Calculated properties

| crystal | symmetry | case | experiment | functional | remark | result |
|---|---|---|---|---|---|---|
| monoclinic Sc4PTeSeS | P2/m, #10 | - | - | r²SCAN | - | electronic density of states near the Fermi level (within about 0.2 eV) 0.454 states/eV per atom |
| cubic MnMgRb2F6 | Fm-3m, #225 | ferromagnetic configuration | - | r²SCAN | - | maximum site-projected spin moment 4.617 μ_B |
| Ni3AuS | Pm-3m | - | - | SOGGA | doubtful | electronic density of states near the Fermi level (within about 0.2 eV) 0.542 states/eV per atom |
| trigonal In3BAs2Sb2 | P3m1, #156 | - | - | r2SCAN+D3(BJ) | - | electronic density of states near the Fermi level (within about 0.2 eV) 0.123 states/eV per atom |
| cubic BiIn | Fm-3m, #225 | - | - | r2SCAN+rVV10 | - | electronic density of states near the Fermi level (within about 0.2 eV) 0.609 states/eV per atom; mean magnitude of the group velocity on the Fermi surface 11.04 10⁵ m/s |
| triclinic Au2BaSiS3Se | P1, #1 | in the BaAg2SiS3Se lattice | - | r²SCAN | - | average nearest-neighbour interatomic distance 2.363 Å; ⟨d⟩ from the Au site to its 5 NNs 2.723 Å |
| monoclinic In3AsSb2 | Cm, #8 | uniaxial strain ∥ [010]: +1.6% | - | PBEsol | - | d_max from In to its first coordination shell 3.728 Å |
| trigonal AlGa2NAs2 | P3m1, #156 | - | - | PBEsol | - | electronic density of states near the Fermi level (within about 0.4 eV) 0.100 states/eV per atom |
| tetragonal VInCd2As4 | I-4, #82 | (001)-plane biaxial strain: +0.75% | - | r²SCAN | - | electronic density of states near the Fermi level (within about 0.2 eV) 0.086 states/eV per atom; total energy per atom referenced to zero strain 0.552 meV per atom; average of the two in-plane principal stresses (tension taken as positive) 0.445 GPa |
| rhombohedral GaAlS3 | R3m, #160 | - | - | N12 | - | average electronic part of the relative permittivity 7.216; direction-averaged n(0) 2.686 |
| rhombohedral Pb2SrBr6 | R-3m, #166 | - | - | HSE06 | - | electron band mass 0.47 m_0 |
| Cd5Pb2Se7 | R3m | - | - | HSE06 | doubtful: it includes the strain energy of another functional's geometry | formation energy from the elements -0.63 eV atom⁻¹ |
| Mn3Co4Pb | P4/mmm | - | - | PBEsol | - | volume per atom 12.4 Å^3/atom |
| orthorhombic GaSbO4 | Pnc2, #30 | - | - | mBEEF | - | calculated E_gap 1.92 eV |
| SiGeO4 | I-4 | - | - | G0W0+BSE | - | lowest direct exciton binding energy 1.500 eV; reflectance (589 nm) 4.634 %; optical constant n at 589 nm 1.549; optical constant n at 193 nm 1.773; extinction coefficient κ (λ = 193 nm) 0.000 |
| orthorhombic SnZnCu2S4 | Ama2, #40 | uniaxial strain ∥ [100]: +0.8% | - | r²SCAN | - | electronic density of states near the Fermi level (within about 0.4 eV) 0.277 states/eV per atom; total energy per atom referenced to zero strain 0.290 meV per atom; longitudinal stress in uniaxial tension (+) or compression (−) 0.473 GPa |
| orthorhombic ordered Ti1.5Hf1.5V | Immm, #71 | - | - | r²SCAN | - | formation energy from the elements 0.19 eV atom⁻¹ |
| tetragonal HgTi | P4/nmm, #129 | - | HgTi (P4/mmm): volume = 18.29 Å³/atom (diffraction) | PBEsol | - | volume per atom 18.1 Å^3/atom |
| CrSeO6 | P4/mmm | - | - | LAK | - | volume per atom 11.6 Å^3/atom |
| CdHg3MgS5 | R3m | at 1.5 GPa | - | PBEsol+D3(BJ) | - | volume per atom 23.9 Å^3/atom |
| tetrataenite (NiFe) | - | - | NiFe (alloy, Fm-3m): ordered moment = 2.6 μB (for Fe, neutron diffuse scattering) | WC | - | electronic density of states near the Fermi level (within about 0.2 eV) 0.638 states/eV per atom; mean magnitude of the group velocity on the Fermi surface 4.468 10⁵ m/s; spin polarization around the Fermi energy -27.19 %; maximum site-projected spin moment 2.550 μ_B |
| CaWS4 | P2/c | - | - | PET-MAD-S 1.6 (machine-learned potential) | - | Hill shear modulus 24.09 GPa; Hill Young's modulus EH 62.61 GPa; Poisson's ratio (Voigt–Reuss–Hill average) 0.299; vL (polycrystal) 4.368 km s⁻¹; transverse acoustic velocity vT in polycrystalline form 2.337 km s⁻¹; Debye temperature from elastic constants 276.9 K |
| tetragonal CaGe2S3 | I4/mmm, #139 | in the CaSn2S3 lattice | - | LDA | - | harmonic average of the effective mass of holes over crystal directions 0.147 m_0 |
| EuCo4P3 | P4/mmm | on the lattice of EuCu4P3 | - | PBEsol | - | magnetic moment 0.97 μ_B/atom |